Simulation summary

Q: What does hybrid DFT (HSE06) give for SnIn2CaO6 [R3] (at 6 GPa)?
A: The volume per atom is 12.5 Å³ per atom.

Task: estimate the rVV10 result for Sn3TiS2Se3 [P3m1].
Answer: volume per atom 25.8 Å³ per atom

Q: What does revTPSS give for TaP [I4_1md]?
A: The volume per atom is 15.5 Å³ per atom.

Q: What does DFT (r2SCAN) give for MgZnSSe [R3m] (+3% biaxial strain in the (10-10) plane)?
A: The volume per atom is 23.5 Å³ per atom.

Task: estimate the PET-OMat-S (machine-learned potential) result for zinc blende AlN (+1.5% biaxial strain in the (001) plane).
Answer: volume per atom 10.8 Å³ per atom
In the lab, unstrained AlN (P63mc) shows a volume of 10.43 Å³/atom (diffraction).

Q: What does PBEsol+D3(BJ) give for In [I4/mmm] (-1% uniaxial strain along [001])?
A: The volume per atom is 24.2 Å³ per atom.
Measurements on unstrained In (I4/mmm) find a volume of 26.02 Å³/atom (diffraction).

Q: What does r2SCAN+SOC give for Na3As [Pm-3m]?
A: The volume per atom is 44.2 Å³ per atom.
In the lab, Na3As (P63/mmc) shows a volume of 25.17 Å³/atom (diffraction).

Task: estimate the r2SCAN+D3(BJ) result for Pt2ZrSe4Te2 [P3m1].
Answer: volume per atom 23.8 Å³ per atom

Q: What does DFT-PBEsol give for LuLi2O6Cl [R-3] (at 8 GPa)?
A: The volume per atom is 9.2 Å³ per atom.

Q: What does DFT-PBEsol give for ScRbO2 [P6_3/mmc] (-2% uniaxial strain along [1-100])?
A: The volume per atom is 14.2 Å³ per atom.
Experimentally, unstrained ScRbO2 (P63/mmc) has a volume of 14.63 Å³/atom (diffraction).

Q: What does DFT-PBEsol give for ZnCd4SSe4 [R3m]?
A: The volume per atom is 26.2 Å³ per atom.

Q: What does Hartree-Fock give for Ag2BaSe2 [I4_1/amd]?
A: The volume per atom is 35.1 Å³ per atom.